Simulation summary

| crystal | space group | lab value | theory | result |
|---|---|---|---|---|
| LiMgAlSe<sub>3</sub> | Cm, No. 8 | - | HSE06 hybrid DFT | enthalpy of formation -1.27 eV per atom |
| La2IrI | R-3m | - | DFT (PBEsol) | electron-phonon resistivity at 300 K along the direction of highest conductivity 29.24 uOhm cm; ratio of the resistivity along the least conductive direction to that along the most conductive 4.30; ρ<sub>ph</sub>(77 K) from Ziman's resistivity formula 8.48 uOhm cm; phonon-limited TCR at 300 K 0.34 % per K; electron mean free time in the Drude model at 300 K 23.2 fs; plasma frequency (PBEsol) 2.32 eV |
| LuCCl | C2/m, No. 12 | - | r2SCAN+rVV10 | net magnetization 0.00 Bohr magnetons per atom |
| Rb2BaSnF6 | R3 | - | r2SCAN meta-GGA | ε<sub>s</sub> 11.0 |
| LaRuH<sub>4</sub> | Cmcm, No. 63 | - | r2SCAN+rVV10, from the Fermi surface | average plasma frequency 3.28 eV |
| Hg<sub>2</sub>WO<sub>4</sub> (mercurous tungstate) | I222, No. 23 | Hg2WO4 (phase not stated): formation enthalpy -958 kJ/mol (298 K) | r2SCAN+D4 | enthalpy of formation -1.41 eV per atom |
| Sc<sub>3</sub>RuC<sub>4</sub> | Immm, No. 71 | volume 11.51 Å³/atom (293 K, diffraction) | DFT-LDA | cell volume per atom 11.0 A^3/atom |
| thallium indium disulfide-II | - | - | r2SCAN+rVV10 | density 6.69 g/cm³; energy relative to competing phases -27 meV/atom; crystal binding energy relative to isolated atoms 3.50 eV per atom |
| NaAsS<sub>2</sub> | Pm, No. 6 | - | r2SCAN+rVV10 | calculated E<sub>P</sub> at the smallest direct gap 1.85 eV; calculated optical absorption edge minus bandgap 0.03 eV |
| Li3Ge4Br11 | P-1 | - | r2SCAN+D4 | density 3.83 g/cm³; energy relative to competing phases 25 meV/atom |
| AgMgF<sub>5</sub> | C2/c, No. 15 | - | an independent-particle absorption spectrum (r2SCAN, shifted to HSE06's gap) | birefringence Δn at 589 nm 0.538; refractive index at a wavelength of 589 nm 2.04; calculated optical absorption edge minus bandgap 0.15 eV |
| NaIn<sub>2</sub>AlF<sub>6</sub> | Fm-3m, No. 225 | - | HSE06 hybrid DFT | calculated minimum direct band gap 4.23 eV; density 4.42 g/cm³; energy relative to competing phases 65 meV/atom |
| IrO<sub>2</sub> (iridium oxide) | Pbcn, No. 60 | - | r2SCAN meta-GGA | solar absorptance of a flat surface 64 %; light transmittance τ<sub>v</sub> of a layer of thickness 200 nm under daylight illumination 0.0 % |
| HgGeTe5 | I-4 | - | r2SCAN+rVV10 | minimum optical phonon frequency at q = 0 26 cm-1; highest phonon frequency at Γ with the non-analytical term correction 223 cm-1 |
| LaRhP | I4<sub>1</sub>md, No. 109 | - | r2SCAN meta-GGA | cell volume per atom 20.6 A^3/atom |
| Zr2SnB2 | P-6m2 | - | r2SCAN meta-GGA | 300 K resistivity of 8-nm-wide square nanowires calculated with the r²SCAN functional 24.0 uOhm cm |
| TlInBr<sub>2</sub> | Pmma, No. 51 | - | optB86b-vdW | enthalpy of formation -0.77 eV per atom |
| Sr<sub>3</sub>Mg<sub>5</sub>Hg<sub>6</sub>Te<sub>2</sub> | R-3m, No. 166 | - | r2SCAN+rVV10 | enthalpy of formation -0.73 eV per atom |
| Li2Ni3Si4 | P-3m1 | - | r2SCAN, from the optical spectrum | Drude plasma frequency 5.47 eV |
| NaTaO<sub>3</sub> (sodium tantalate) | R3m, No. 160 | NaTaO3 (perovskite type, Pnma): density 7.119 g/cm³ (X-ray cell volume) | r2SCAN meta-GGA | density 6.81 g/cm³; energy relative to competing phases 15 meV/atom |
| RbBiS<sub>2</sub> | R-3m, No. 166 | - | r2SCAN, of the electrons alone | refractive index (RI) 2.616 |
| Mg<sub>2</sub>Zn<sub>2</sub>Ta<sub>2</sub>O<sub>9</sub> | P3c1, No. 158 | - | HSE06 hybrid DFT | calculated energy band gap 5.41 eV |
| BaAuTeF | Cmme, No. 67 | - | r2SCAN+rVV10 | density 7.72 g/cm³; energy relative to competing phases 14 meV/atom; crystal binding energy relative to isolated atoms 4.49 eV per atom |
| KSn<sub>2</sub>Se<sub>4</sub> | Cm, No. 8 | KSn2Se4 (monoclinic): density 4.38 g/cm³ (single crystal, calculated from X-ray cell) | r2SCAN+rVV10 | density 4.35 g/cm³; energy relative to competing phases 17 meV/atom; crystal binding energy relative to isolated atoms 3.37 eV per atom |
| Sr3SbI3 | Pm-3m | - | evGW0 | calculated energy band gap 2.68 eV |
| Na<sub>4</sub>TeO<sub>5</sub> | P-1, No. 2 | volume 11.88 Å³/atom (diffraction) | r2SCAN meta-GGA | cell volume per atom 12.1 A^3/atom |
| KSbS<sub>2</sub> | C2/c, No. 15 | band gap 1.67 eV (polycrystal, 300 K, database entry flagged as not calculated) | HSE06 hybrid DFT | calculated energy band gap 2.21 eV |
| AgGe2SbTe4 | P4/mmm | - | r2SCAN+rVV10 | average 700–1350 nm optical absorption per particle volume for a small spherical nanoparticle in water 1.8 μm² per μm³; average 400–700 nm optical absorption per particle volume for a small spherical nanoparticle in water 10.4 μm² per μm³ |
| YbInGa | P6<sub>3</sub>mc, No. 186 | - | r2SCAN meta-GGA | density 8.55 g/cm³; energy relative to competing phases 26 meV/atom; crystal binding energy relative to isolated atoms 3.02 eV per atom; total DOS at the Fermi energy 0.29 per eV per atom |
| AgPb<sub>2</sub>SbTe<sub>4</sub> | Cmmm, No. 65 | - | r2SCAN+rVV10 | net magnetization 0.00 Bohr magnetons per atom |
| HgZn(AsO<sub>4</sub>)(OH) | Pnma, No. 62 | - | r2SCAN+rVV10 | density 6.82 g/cm³; energy relative to competing phases -32 meV/atom; crystal binding energy relative to isolated atoms 3.72 eV per atom |
| LaNi4Zn | P-6m2 | - | r2SCAN meta-GGA | density 8.36 g/cm³; energy relative to competing phases 18 meV/atom; crystal binding energy relative to isolated atoms 4.29 eV per atom; total DOS at the Fermi energy 0.67 per eV per atom |